Computed values

In2Ge2O7 [Fd-3m] was studied in HSE, where its volume equals 10 Å³ per atom. In experiments on In2Ge2O7 (C2/m), the volume is 12.73 Å³/atom (300 K, diffraction).
Within r²SCAN, AlRe₃Th₂ [P6₃/mmc] is found to have a volume of 20 Å³ per atom.
Within r²SCAN, MoTaNaO₆ [R3] is found to have a volume of 13 Å³ per atom.
GaBi₄B₁₁S₂₄ [P1] was studied in r2SCAN+rVV10, where its volume equals 22 Å³ per atom.
ScAuGe [P63mc] was studied in r2SCAN+rVV10, where its volume equals 18 Å³ per atom. In the lab, it shows a volume of 18.34 Å³/atom (diffraction).
Rb2NaBiF6 [Fm-3m] was studied in HSE, where its volume equals 19 Å³ per atom. In experiments on it, the volume is 18.24 Å³/atom (diffraction).
Within r²SCAN, BaSi₆ [Cmcm] is found to have a volume of 20 Å³ per atom. As measured, it has a volume of 19.84 Å³/atom (293 K, diffraction).
TaScO₄ [Pnc2] was studied in r²SCAN, where its volume equals 12 Å³ per atom.
HfPtGe [Pnma] was studied in r²SCAN, where its volume equals 17 Å³ per atom.
MoO₃·H₂O [P1] was studied in r2SCAN+D4, where its volume equals 10 Å³ per atom.
Within r²SCAN, HfKCsO₃ [I4mm] is found to have a volume of 19 Å³ per atom.
Within GGA-PBEsol, Th4SbTe3 [Pm-3m] is found to have a volume of 31 Å³ per atom.